Simulation summary

CaYPt2 (P4/mmm), (110) surface, 7.3 Å film by GGA-PBEsol → work function φ 3.37 eV
Au-Ag-Sn-Bi compound Au2Ag2SnBi (I4mm), (100) slab, d_slab = 8.3 Å by SG4 → work function φ 4.12 eV
Pt3Cu (P4/mmm), (110) surface, 3.9 Å film by r²SCAN+SOC → work function φ 5.55 eV
Ca2AgIn, (100) film, about 10 Å thick ({110} on the underlying cubic axes), with La for the outermost Ca by r²SCAN → work function φ 2.93 eV
titanium tungsten boride (Ti2WB2), (100) surface slab, about 9 Å thick, orientation given in the ordered crystal's axes, with hafnium in place of the outermost titanium by r²SCAN → work function φ 3.68 eV
Ca-Mg-Ga-Al compound CaMgGa2Al (I-4m2), (100) slab, d_slab = 8.5 Å by HSE → work function φ 3.79 eV
Co-Pt-Cu compound Co3PtCu3 (R3m), (11-20) slab, d_slab = 6.4 Å by vdW-DF2 → work function φ 5.04 eV
Mn3Zr3Ge2Si, (10-10) surface slab, about 11 Å thick, orientation given in the ordered crystal's axes, with tin in place of the outermost germanium by GGA-PBEsol → work function φ 3.93 eV
Co-Pt-Al compound Co3Pt2Al, (110) surface slab, ~8 Å slab cut parallel to {110} of the tetragonal parent structure, with Mn occupying the outermost Al sites by SOGGA → work function φ 4.98 eV
Mg-Sc-In compound MgSc3In2 (P4/mmm), (110) slab, d_slab = 10.0 Å by LDA → work function φ 4.21 eV
vanadium oxide (V2O3) (C2/m), (100) slab, d_slab = 9.9 Å by HSEsol → work function φ 5.09 eV; vs experimental value: V2O3 (R-3c): work function 4.9 eV (average for clean surface)
Fe-Co-Pt compound Fe3CoPt4 (P4/mmm), (110) slab, d_slab = 3.8 Å by HSE (remark: doubtful: the cells may be in different spin or electronic states, so their differences needn't come from the stated change) → work function φ 4.80 eV
Ta-W compound Ta3W4 (I4/mmm), (101) slab, d_slab = 9.5 Å by r²SCAN → work function φ 4.07 eV
Au2CuZn4 (R-3m), (0001) surface, 6.8 Å film by BLYP → work function φ 3.87 eV
strontium copper platinum germanide (SrCuPtGe2) (I-4m2), (100) slab, d_slab = 8.6 Å by r²SCAN+SOC → work function φ 3.81 eV
rock-salt GaN (110) surface (Fm-3m), d_slab = 4.5 Å by GGA-PBEsol (remark: doubtful) → work function φ 4.81 eV; vs experimental value: GaN (P63mc): work function 4.1 eV
EuVO4, (001) film, about 11 Å thick, with S for the outermost O by HSE (remark: doubtful: the run may have ended in a false, metastable or unconverged electronic or spin state) → work function φ 5.22 eV
zirconium niobium carbide (Zr2Nb2C3) (C2/m), (001) slab, d_slab = 16.0 Å by LDA → work function φ 3.27 eV
PuTe2 (P4/nmm), (001) surface, 8.7 Å film by GGA-PBEsol → work function φ 4.66 eV
NiCu2Al (I-4m2), (100) surface, 5.4 Å film by LDA → work function φ 4.59 eV
ScO (R-3m), (11-20) surface, 9.8 Å film by r²SCAN+D3(BJ)-ATM → work function φ 2.71 eV
Ru2LaSiAs (100) surface (I4mm), d_slab = 12.6 Å by r²SCAN+SOC → work function φ 4.01 eV
tantalum sulfide (TaS2), substitutional N on the S site in a sheet, doped with 12.5% nitrogen by r²SCAN (remark: doubtful) → work function φ 5.11 eV
4H(a)-TaSe2, isolated sheet, 4 ML by rVV10 (remark: doubtful: the cells may differ in a second way, such as a distortion that only some of them made, so their differences needn't come from the stated change) → work function φ 5.54 eV; vs experimental value: TaSe2 (P63/mmc): work function 5.5 eV (film, 4 layers, in-situ ultraviolet photoemission)
TeSe2, neutral Te vacancy in a sheet, 36-atom cell by SG4 → work function φ 5.54 eV
Cu3Au-type Mn3Sb (111) surface, d_slab = 6.5 Å by r²SCAN → work function φ 4.05 eV
Ag-Zn-In compound Ag3ZnIn3 (P6_3/mmc), (0001) slab, d_slab = 6.7 Å by GGA-PBEsol → work function φ 4.26 eV
Ta-Mo compound Ta2Mo (I4/mmm), (110) slab, d_slab = 4.5 Å by r²SCAN → work function φ 4.59 eV
Mg-Pt-Al compound Mg2PtAl (P6_3/mmc), (0001) slab, d_slab = 12.9 Å by GGA-PBEsol (remark: doubtful) → work function φ 3.10 eV
Mg-Y-Sc compound Mg2Y3Sc, (101) surface slab, thickness ≈ 14 Å, indexed as {301} in the underlying tetragonal cell by BLYP → work function φ 2.09 eV
Co-Cu compound CoCu3 (P-6m2), (11-20) slab, d_slab = 5.0 Å by GGA-PBEsol → work function φ 4.54 eV
calcium cobalt silicide (CaCo2Si2) (I4/mmm), (100) slab, d_slab = 5.8 Å by r²SCAN → work function φ 4.09 eV